Au2Be [No. 139]
functional: r2SCAN meta-GGA
cell volume per atom: 14.4 Å³ per atom

OsBi4I2 [No. 87]
functional: r2SCAN+rVV10
cell volume per atom: 34.7 Å³ per atom

LaBr [No. 221]
functional: DFT (PBE)
calculated bandgap energy: 0.00 eV

YMgBC2 [C2/m], no spin
functional: r2SCAN meta-GGA
density ρ: 3.57 g/cm3
atomisation energy per atom: 5.81 eV atom⁻¹

YCoSi [No. 62]
functional: r2SCAN meta-GGA
site magnetic moment (max.): 1.09 Bohr magnetons
spontaneous magnetization: 0.00 T
absolute DOS spin polarization at EF: 0.0 %
E(lowest non-FM order) − E(FM): -39 meV per magnetic atom

TiS2 [No. 62]
functional: DFT (PBE)
cell volume per atom: 17.9 Å³ per atom
experimental value: TiS2 (C2/m): volume = 39.12 Å³/atom (diffraction)

LaTa3WO12 [No. 6]
functional: r2SCAN meta-GGA
magnetic moment: 0.00 μB/atom

BaFeF5 [No. 8]
functional: r2SCAN meta-GGA
formation energy from the elements: -3.27 eV atom⁻¹

Y2NbBe4S [No. 166], element: Be
functional: PBEsol, harmonic
PBEsol frequency of the lowest zone-center optical mode (imaginary given as negative): 116 cm^-1
ω_max(Γ) (PBEsol, no NAC): 614 cm^-1
PBEsol-calculated frequency of the lowest-lying cell-doubling phonon (negative for an unstable mode): 70 cm^-1
most negative imaginary-mode wavenumber calculated with the PBEsol functional (0 if none): 0 cm^-1
PBEsol highest phonon frequency ω_max: 614 cm^-1
centroid of the PBEsol phonon density of states: 334 cm^-1

KCuSe [R3m]
functional: r2SCAN meta-GGA
density ρ: 3.91 g/cm3
decomposition energy (negative if stable): 103 meV per atom
atomisation energy per atom: 3.14 eV atom⁻¹

LiBC2 [No. 12]
functional: r2SCAN meta-GGA
compression modulus: 148 GPa

In2ZrI6 [No. 14]
functional: r2SCAN+rVV10
magnetic moment: 0.00 μB/atom

CsICl4 [No. 140]
functional: DFT (PBE)
calculated bandgap energy: 2.34 eV

Tl2SrSnTe4 [No. 121]
functional: HSE06 hybrid DFT
calculated bandgap energy: 1.11 eV

Ag2ZnFe2S5 [No. 9]
functional: r2SCAN meta-GGA
magnetic moment: 0.00 μB/atom

BeTe [No. 164]
functional: HSE06 hybrid DFT
calculated bandgap energy: 2.65 eV
experimental value: BeTe (F-43m): band gap = 2.8 eV (indirect)

Ti3Pt3CuSb2 [No. 156]
functional: r2SCAN meta-GGA
density ρ: 10.01 g/cm3
atomisation energy per atom: 5.15 eV atom⁻¹
D(EF): 0.201 per eV per atom

BaFeGe2O6 [No. 15]
functional: r2SCAN+U
calculated Eg^dir: 1.90 eV

CsTmO2 [No. 194]
functional: r2SCAN meta-GGA
remark: 4f moments left out
magnetic moment: 0.00 μB/atom

Y6NiI10 [No. 2]
functional: PBEsol, at 300 K with vibrations
vibrationally corrected PBEsol equilibrium volume at 300 K: 36.14 Å³ per atom
experimental value: volume = 36.06 Å³/atom (293 K, diffraction)

La8P3I9 [C2/m]
functional: r2SCAN+rVV10
density ρ: 5.38 g/cm3
atomisation energy per atom: 4.64 eV atom⁻¹
D(EF): 0.491 per eV per atom

CrTiO3 [No. 161]
functional: r2SCAN meta-GGA
magnetic moment: 0.40 μB/atom

MgZrF6 [P42/m]
functional: DD-r2SCANH with spin-orbit coupling
difference between the lowest direct and fundamental band gaps (E_dir − Eg) in DD-r2SCANH: 0.12 eV

LiMn2FeO4 [No. 31]
functional: HSE06 hybrid DFT
cell volume per atom: 12.1 Å³ per atom